According to DFT (PBE), La4Y2O9 (space group C2/m) ((001) in-plane biaxial strain of +2%) has a unit-cell parameter a of 14.18 Å, a cell length b of 3.939 Å, a lattice constant c of 8.826 Å, a ρ_calc of 6.103 g/cc, a mean nearest-neighbour distance of 2.318 Å and a shortest center-to-vertex distance in the La coordination polyhedron of 2.351 Å. According to r2SCAN meta-GGA, a 2D form of ordered W0.5Mo0.5O3 (biaxial in-plane strain ε = +1%) has a mean nearest-neighbour distance of 1.777 Å, a height difference Δz between the highest and lowest atoms of 6.280 Å, a shortest center-to-vertex distance in the Mo coordination polyhedron of 1.669 Å and a first-shell Mo bond distance (max.) of 2.131 Å. According to GW (G0W0 from PBE), Janus SnSSe (space group P3m1) has a calculated Eg of 1.29 eV. In experiments on SnSSe (alloy, P-3m1), the band gap is 1.59 eV (nanostructure, diffuse reflectance). According to r2SCAN meta-GGA, Ca2FeCoO6 (space group Fm-3m) has a magnetic moment of 0.57 μ_B/atom. At the DFT (PBEsol) level, NbSi3C2Ge2 (space group Amm2) (pressurized to 5 GPa) shows a unit-cell parameter a of 3.628 Å, a cell length b of 6.035 Å, a lattice constant c of 10.97 Å, a ρ_calc of 4.788 g/cc, a mean nearest-neighbour distance of 2.012 Å and a shortest center-to-vertex distance in the Ge coordination polyhedron of 2.362 Å. According to r2SCAN meta-GGA, TiTa2Nb2Ru5 (space group P4/mmm) has an enthalpy of formation of -0.42 eV/atom. At the SevenNet-l3i5 (machine-learned potential) level, PbFe2HfO6 (space group R3) shows a polycrystalline shear modulus in the Voigt-Reuss-Hill approximation of 48.00 GPa, a Hill Young's modulus EH of 127.3 GPa, an elastic tensor component C11 of 231.1 GPa, an elastic tensor component C12 of 116.3 GPa, an elastic tensor component C13 of 68.35 GPa and an elastic tensor component C33 of 161.5 GPa. At the DFT (PBEsol) level, PbS2O5 (space group P21/c) (remark: doubtful) shows an effective mass of electrons of 1.58 mₑ. According to DFT (PBE), Co4HfZrSi4 (space group C2/m) (+3% uniaxial strain along [100]) has a volume of 13.6 Å³/atom. At the GFN1-xTB (tight binding) level, a sheet of WSSe (-0.75% biaxial strain in its plane) (remark: without LO-TO splitting) shows an ω_max(Γ) of 426 cm-1. At the DFT (PBE) level, ordered Hf0.25Zr0.25Ti0.5O2 (space group I-4) ((001) in-plane biaxial strain of +1.2%) shows an ε⊥ (normal to the (001) plane) of -0.902 %. According to DFT (PBEsol), Co7PtPd6 (space group P4/mmm) has a magnetic moment of 1.11 μ_B/atom.